LDA run on Ge5SiP6 (Cm), two-dimensional structure, 1 layer finished: electron affinity = 4.18 eV
HSE06@PBE run on PbBr2, two-dimensional structure finished: electron affinity = 4.02 eV
HSE06@PBE run on InSbSe3 (R3m), sheet, 2 layers (remark: doubtful) finished: electron affinity = 5.10 eV
PBEsol run on Pb6S5Se (P-3m1), (10-10) surface, 3.6 Å film finished: electron affinity = 3.71 eV
PBEsol run on β-GaInO3, (100) surface, 6.4 Å film finished: electron affinity = 4.82 eV
r2SCAN run on wurtzite InAs (P63mc), (10-10) surface, 14.9 Å film finished: electron affinity = 4.36 eV; vs measured: InAs (F-43m): electron affinity = 4.9 eV
revPBE+D3(BJ) run on zinc blende AlN, (110) surface, 6.2 Å film finished: electron affinity = 2.97 eV; vs measured: AlN (phase not stated): electron affinity = 1.9 eV (clean surface, approximate)
PBE+D3(BJ) run on ZnI2O6 (P3), two-dimensional structure, 2 layers (remark: doubtful) finished: electron affinity = 2.14 eV